Simulation summary

Crystal; Symmetry; System; Functional; Remark; Atomic volume [Å³/atom]; expt.
Co2Ru2NbTi; Imm2, no. 44; +1.5% (010) biaxial strain; MACE-MPA-0 (machine-learned potential); -; 14.2; -
YSe; F-43m; -; BLYP; -; 34.2; YSe (Fm-3m): volume = 23.76 Å³/atom (diffraction)
NiLa2S4; Fmmm, no. 69; -; r²SCAN; -; 21.6; -
Hf7Pb2O16; R-3, no. 148; -; HSE06; -; 12.5; -
Pt7MnSi2; I4/mmm, no. 139; -2% uniaxial deformation along [001]; PET-OMat-S (machine-learned potential); -; 15.5; -
YCoIr4; Cmmm; -; PBEsol; -; 16.1; -
PtCo2Fe3; P-3m1, no. 164; -; r²SCAN; -; 12.4; -
C8H6Cl2N2; Pca2_1, no. 29; -; r2SCAN+D3(BJ); -; 11.0; volume = 11.31 Å³/atom (293 K, diffraction)
MoV2O8; Cmm2, no. 35; +0.75% uniaxial deformation along [100]; PBEsol; -; 13.0; unstrained MoV2O8 (Cmm2): volume = 13.18 Å³/atom (diffraction)
powellite (calcium molybdate); -; pressure: 8 GPa; HSE06; -; 12.1; CaMoO4 (I41/a) at ambient pressure: volume = 12.98 Å³/atom (diffraction)
Hf3GeO; Cmcm, no. 63; -; r²SCAN; -; 16.0; -
Cu2CaO3; Pmmn, no. 59; -; PBEsol; -; 12.1; -
C5H5Br2N; Pca2_1, no. 29; -; vdW-DF3-opt2; -; 12.8; volume = 13.58 Å³/atom (297 K, diffraction)
Ag2FeLa4; C2/m, no. 12; pressure: 6 GPa; r2SCAN+SOC; -; 24.1; -
Al3Ir6Y2B; P-6m2, no. 187; -; PBEsol; -; 15.9; -
hexagonal InNi2; -; -; WC; -; 13.5; volume = 12.97 Å³/atom (diffraction)
MnMgTeO6; P312, no. 149; pressure: 2 GPa; r²SCAN; not the ground state; 10.6; -
Hg3Cd3S2Te4; P3m1, no. 156; -; PBEsol; -; 31.2; -
Co7Mo; P-6m2, no. 187; -; HSE12s; doubtful: the cell isn't fully relaxed; 14.1; -
SiGe5O12; Cm, no. 8; -; rigid-ion Morse (force field); -; 14.3; -
WC-type zirconium monotelluride; -; -; PBEsol; -; 23.3; volume = 23.63 Å³/atom (diffraction)
KCl2; C2/m, no. 12; -; vdW-DF-cx; -; 31.8; -
Li2YScSe4; P2/m; -; PBEsol; -; 21.1; -
Ni4NbZr2Si4; Imm2, no. 44; -; PBEsol; -; 13.6; -
Ge6S5; C2/m; -; PBEsol; -; 19.0; -
HfPbK2Se4; P2/m, no. 10; -; r2SCANh; -; 28.7; -
In2PdF5; P4/mmm, no. 123; -1% (001) biaxial strain; r²SCAN; -; 18.4; -
Ti2WV3C6; C2/m, no. 12; -; r²SCAN; -; 9.6; -
PtCuNi; Imma, no. 74; pressure: 4.5 GPa; MACE-MPA-0 (machine-learned potential); -; 12.5; -
hafnium indium carbide MAX phase; P6_3/mmc, no. 194; -2% uniaxial deformation along [1-100]; r²SCAN; -; 17.3; -
IrNa2Br6; Fm-3m, no. 225; -; PBEsol; -; 27.7; -
IrTi2; Fd-3m, no. 227; -; PET-OMAD-S (machine-learned potential); -; 16.0; -